DFT results

At the DFT-LDA level, a neutral In-on-Sb antisite (next to 3 Al and 1 In) in InAlSb2 (space group P3m1) (36-atom cell, from the pure elements) (remark: doubtful: it includes the strain energy of another functional's geometry) shows a defect formation enthalpy ΔHf of 1.75 eV.
According to WC, the (001) surface of Cu2Zn (space group Cmcm) (9.2 Å film) (remark: doubtful) has a near-Fermi-level density of states (DOS, window half-width ≈ 0.2 eV) of 0.292 states/eV per atom.
At the DFT (PBE) level, the (10-10) facet of La-Ni-Zn compound LaNiZn (space group P-62m) (slab thickness = 12.6 Å) shows a mean NN distance of 2.709 angstrom, a slab thickness d between the centres of the outermost atoms of 11.20 angstrom and a minimum interatomic distance of 2.547 angstrom.
According to DFT-LDA, delafossite PdCoO2 (space group R-3m) has a V/N of 9.8 A^3/atom.
At the DFT (PBEsol) level, the (111) facet of cuprite (Cu2O) (slab thickness = 9.8 Å) shows an ionization energy of 4.89 eV. When it is measured, the ionisation energy is 5.54 eV (cuprite, simple cubic, (111) face, 300 K, photoemission with 6 eV laser light).
At the DFT (PBEsol) level, HfRu2IrO8 (space group Pmmm) shows a near-Fermi-level density of states (DOS, window half-width ≈ 0.4 eV) of 0.574 states/eV per atom.
At the DFT (PBE) level, the PdNiGeSi (100) surface (space group Pmn2_1) (slab thickness = 3.5 Å) shows a vacuum work function of 4.64 eV.
At the DFT (PBEsol) level, a nickel atom occupying an iridium lattice site (Ni_Ir) in tantalum iridium silicide TaIrSi (space group Pnma) (1 of 8 replaced) shows an energy of substitution of 0.46 eV.